DFT results

PtCo2Cu2Al5 (C2/m)
functional: PET-OMat-S (machine-learned potential)
volume: 13.8 Å^3/atom

Ta2PdSe6 (C2/m), Cl substitutional on Se (site 3 of 3), sublattice concentration 1/30
functional: r²SCAN+D3(BJ)
lattice constant a: 12.55 Å
lattice parameter b: 3.386 Å
unit-cell edge length c: 10.47 Å
average nearest-neighbor distance at the 3-coordinate dopant site: 2.668 Å
atomic volume change ΔΩ/Ω0: -0.170 %

Rh14CuAl (P4/mmm), neutral Rh vacancy (site 3 of 5), 32-atom cell, from the pure elements
functional: r2SCAN
E_form: 1.78 eV

Co3PdNi2 (P-6m2)
functional: PET-OMat-S (machine-learned potential)
formation energy: 0.07 eV per atom

BaCoAuP (P4/nmm), (100) surface, 3.8 Å film
functional: BEEF-vdW
remark: doubtful: it includes the strain energy of another functional's geometry
specific surface energy: 0.85 J/m^2

Hf6CoIn2 (P-62m)
functional: PET-OMat-S (machine-learned potential)
bulk modulus B: 103 GPa

Na2ScSbTe4 (P2/m)
functional: HSE06
calculated widest band gap in the vicinity of the Fermi level: 1.428 eV
calculated energy separation between the highest filled and lowest empty states: 1.428 eV

lanthanum lutetium oxide (11-20) surface (P63/mmc), 3.8 Å thick layer
functional: HSE06
calculated E_gap: 4.24 eV
observed: LaLuO3 (Pnma): optical gap 5.6 eV (at an unstated temperature, on a single crystal)

MgIn2SnAs4 (I-42m), Zn substitutional on Mg, sublattice concentration 1/4
functional: PBEsol
substitution energy E_sub: 0.59 eV

YTaN2 (R-3m)
functional: SOGGA11
density of electronic states g(E) within roughly 0.4 eV on either side of the Fermi level: 0.325 states/eV per atom

ZnNiGaO4 (Imma), Au substituting for Zn, 1 in 4
functional: PBEsol+DMFT
max. long-lived d moment (PM state): 1.511 μB
highest instantaneous on-site magnetic moment of the d electrons: 1.704 μB

YbMn2Ge2 (I4/mmm)
functional: r2SCAN
remark: doubtful: it includes the strain energy of another functional's geometry
formation energy: -0.48 eV per atom